Calculated properties

TiMoCo in Ima2, #46
functional: EAM (force field)
volume: 15 Å³ per atom

Ba₂ZrPbO₆ in P4/mmm, #123, P4/mmm site ordering, fraction of unlike pairs = 33%
functional: PBE
volume: 16 Å³ per atom

B2 MgAu in Pm-3m, #221
functional: r²SCAN
formation energy per atom: -0.6 eV atom⁻¹

HoCo₆Ga₆ in Immm, #71
functional: PBE
lattice parameter a: 5.045 Å
unit-cell edge length b: 8.169 Å
c-axis length: 8.619 Å

MoC₂ in P6₂22, #180
functional: PBEsol
electronic density of states near the Fermi level (within about 0.2 eV): 0.357 states/eV per atom

TiCoIrAl in P4mm, #99
functional: PBEsol
electronic density of states near the Fermi level (within about 0.2 eV): 0.669 states/eV per atom
average Fermi velocity: 2.483 10⁵ m/s
spin polarization ratio near the Fermi energy: 25.02 %
largest atomic spin magnetic moment: 0.827 Bohr magnetons

InGaP₂ in R-3m, #166
functional: RPBE
electronic density of states near the Fermi level (within about 0.2 eV): 0.525 states/eV per atom
average Fermi velocity: 6.859 10⁵ m/s

InAlAsSb in Pmm2, +1.2% uniaxial strain along [001]
functional: PBEsol
longest In–X distance (X = first-shell neighbor): 2.779 Å
average Poisson strain: -0.403 %

Ca₂LuTaO₆ in P4/mmm, #123
functional: SevenNet-0 (machine-learned potential)
volume: 14 Å³ per atom

In3GaSe4 in Cm, +3.6% uniaxial strain along [010]
functional: PBE+D3(BJ)
strain-induced change in total energy: 6.102 meV per atom
σ_uniaxial (tensile > 0): 1.874 GPa

LaPrCl₆ in P-6, #174, (0001) in-plane biaxial strain of +2.4%
functional: LDA (VWN)
magnetic moment per atom: 0.2 Bohr magnetons per atom

MgZn₃O₄ in I-42m, #121, (100) in-plane biaxial strain of -1.5%
functional: rigid-ion Morse (force field)
minimum optical phonon frequency ω_min at the Γ point (imaginary modes negative): 171.0 1/cm

HfRuCoNi in F-43m, on the lattice of TiRuCoNi
functional: PBEsol
magnetic moment per atom: 0.6 Bohr magnetons per atom

MgZnO₂ in P4/mmm, #123, (001) in-plane biaxial strain of +1%
functional: GW (G₀W₀@PBE)
calculated minimum vertical band gap: 3.958 eV
observed: MgZnO2 (alloy, P63mc): band gap = 4.5 eV (film)

LaScO₃ (lanthanum scandate) in C2/m, #12, (100) in-plane biaxial strain of -0.5%
functional: MACE-MPA-0 (machine-learned potential)
volume: 17 Å³ per atom
observed: unstrained LaScO3 (Pnma): volume = 13.31 Å³/atom (diffraction)

2H-GaAgO2 in P63/mmc
functional: PBEsol
calculated minimum vertical band gap: 1.716 eV
observed: GaAgO2 (β, cristobalite structure, Pna21): band gap = 2.18 eV

β-NaFeO2-type magnesium silicon nitride, +2% strain along the [100] axis, no transverse cell relaxation
functional: SevenNet-0 (machine-learned potential)
strain-induced change in total energy: 3.927 meV per atom
σ_uniaxial (tensile > 0): 5.732 GPa

In4YSc3N8 in P3m1, -3% biaxial strain in the (11-20) plane
functional: r²SCAN
conduction-band effective mass: 0.22 mₑ

Ca5V3O12 in P-1
functional: r²SCAN
largest atomic spin magnetic moment: 0.920 Bohr magnetons

RuIr in Pm-3m
functional: TPSS
volume: 15 Å³ per atom

B20 CoSi in P213, +1.5% biaxial strain in the (001) plane
functional: GFN1-xTB (tight binding)
strain-induced change in total energy: 5.243 meV per atom
mean in-plane normal stress in the tension-positive convention: 4.709 GPa

Cd₅Se₄Te in I-4m2, #119
functional: PBEsol
volume: 29 Å³ per atom

Li₂CoCl₄ in Cmmm, #65, (001) in-plane biaxial strain of -4.5%
functional: LDA
largest atomic spin magnetic moment: 2.453 Bohr magnetons
observed: unstrained Li2CoCl4 (low temperature orthorhombic, Cmmm): ordered moment = 2.19 μB (for Co, 3.5 K, neutron powder diffraction)

InSe in I4/mcm, -3% uniaxial strain along [001], other dimensions held
functional: r²SCAN
remark: doubtful: the gap is so narrow that the bands may be crossed or inverted
calculated electronic band gap: 0.1 eV
observed: unstrained InSe (R3m): band gap = 1.26 eV (300 K, Photoluminescence)

Ga6AlSb7 in Imm2, at 3 GPa
functional: PBEsol
calculated minimum vertical band gap: 0.535 eV

MoSe2, sheet
functional: PBEsol
work function Φ: 5.1 eV

Ge₂Zn₂SeTe₃ in P4/mmm, #123
functional: LDA
volume: 23 Å³ per atom

GaAlO₃ in R-3c, #167
functional: PBE
minimum optical phonon frequency ω_min at the Γ point (imaginary modes negative): -165.6 1/cm

Zn₃GeO₄ in Cm, #8
functional: PBEsol
remark: doubtful: it includes the strain energy of another functional's geometry
formation energy per atom: -1.1 eV atom⁻¹

Se (selenium) in Pmma, #51
functional: PBEsol
volume: 22 Å³ per atom
observed: Se (P21/c): volume = 30.28 Å³/atom (diffraction)

Pb₄SSe₂Te in Cm, #8, (100) in-plane biaxial strain of +0.75%
functional: GFN1-xTB (tight binding)
volume: 26 Å³ per atom

Au₅Pd₃Sn₈ in P-3m1, #164, (0001) in-plane biaxial strain of -1.5%
functional: r²SCAN
calculated electronic band gap: 0.0 eV